monoclinic YFeSc2O6 [Pc] was studied in r2SCAN+U, where its average volume per atom equals 11.6 A^3/atom.
Within r2SCAN meta-GGA, orthorhombic MgNb2Si [Fmm2] is found to have an average volume per atom of 17.9 A^3/atom.
triclinic TiNbCrMnNi [P1] was studied in r2SCAN meta-GGA, where its average volume per atom equals 14.4 A^3/atom.
Nb6WBi [Pm-3] was studied in r2SCAN meta-GGA, where its average volume per atom equals 18.5 A^3/atom.
orthorhombic Fe2Se3 [Imm2] was studied in r2SCAN meta-GGA, where its average volume per atom equals 24.5 A^3/atom.
Within r2SCAN+rVV10, rhombohedral MoSbO5 [R-3m] is found to have an average volume per atom of 15.0 A^3/atom.
Within r2SCAN+rVV10, GeWO5 [Cc] is found to have an average volume per atom of 12.9 A^3/atom.
trigonal FeScAlCrTe6 [P-31c] was studied in r2SCAN+rVV10, where its average volume per atom equals 26.2 A^3/atom.
monoclinic Mn2WO7 [P21] was studied in r2SCAN+U+rVV10, where its average volume per atom equals 10.1 A^3/atom.
Within r2SCAN+rVV10, tetragonal SiSe2 [P42/nmc] is found to have an average volume per atom of 24.5 A^3/atom. Measurements on SiSe2 (Ibam) find a volume of 28.25 Å³/atom (diffraction).
Within r2SCAN meta-GGA, trigonal ZnGaN2 [P3m1] is found to have an average volume per atom of 12.2 A^3/atom.
monoclinic GaNbMoO7 [Cm] (spin-unpolarized) was studied in r2SCAN+rVV10, where its average volume per atom equals 12.9 A^3/atom.
Pt3CTe [P-3] was studied in r2SCAN+rVV10, where its average volume per atom equals 19.0 A^3/atom.
Within r2SCAN+rVV10, RbNaS2 [P-62m] is found to have an average volume per atom of 28.6 A^3/atom.
monoclinic Ba2NiGe2P5 [P21/c] was studied in r2SCAN meta-GGA, where its average volume per atom equals 23.8 A^3/atom.
Within r2SCAN meta-GGA, trigonal Ti3Nb2Mn6Sn [P-3m1] is found to have an average volume per atom of 15.6 A^3/atom.
Within r2SCAN meta-GGA, monoclinic Tm3ScS6 [C2/m] is found to have an average volume per atom of 23.4 A^3/atom.
Within r2SCAN+rVV10, trigonal MgCoSb2 [P3] is found to have an average volume per atom of 23.2 A^3/atom.
orthorhombic AgFeO(SeO3) [Pnma] was studied in r2SCAN+U+rVV10, where its average volume per atom equals 12.7 A^3/atom.
CS2 [P42/nmc] was studied in vdW-DF-cx, where its average volume per atom equals 15.0 A^3/atom.
Within r2SCAN meta-GGA, Mg5B2 [Pmmm] is found to have an average volume per atom of 16.7 A^3/atom.
Within r2SCAN+rVV10, ZrNbFe2Co2Ga2 [P-4m2] is found to have an average volume per atom of 13.5 A^3/atom.
Within r2SCAN+rVV10, trigonal silver fulminate (AgCNO) [R-3] is found to have an average volume per atom of 15.9 A^3/atom. In the lab, AgCNO (R-3) shows a volume of 16.27 Å³/atom (diffraction).
monoclinic NbAuSn2 [P21/m] was studied in r2SCAN meta-GGA, where its average volume per atom equals 21.9 A^3/atom.
Within r2SCAN+rVV10, rhombohedral Ba2YBiO6 [R-3] is found to have an average volume per atom of 15.7 A^3/atom. Experiment gives Ba2YBiO6 (Fm-3m) a volume of 15.73 Å³/atom (diffraction).
monoclinic K3LuF6 [P21/c] was studied in r2SCAN0, where its average volume per atom equals 18.0 A^3/atom.
Within r2SCAN+rVV10, monoclinic Na3LuBr6 [C2/m] (spin-unpolarized) is found to have an average volume per atom of 29.5 A^3/atom.
Within r2SCAN meta-GGA, hexagonal PrGaAl [P-6m2] is found to have an average volume per atom of 23.6 A^3/atom.
cubic Cd2Nb2O6F [Fd-3m] was studied in r2SCAN meta-GGA, where its average volume per atom equals 13.1 A^3/atom.
triclinic Gd16O23 [P1] was studied in r2SCAN meta-GGA, where its average volume per atom equals 16.2 A^3/atom.
Within r2SCAN+rVV10, VCu3P2 [C2/m] is found to have an average volume per atom of 12.5 A^3/atom.
CuFe(CO3)2 [P21/c] was studied in r2SCAN+U+rVV10, where its average volume per atom equals 9.4 A^3/atom.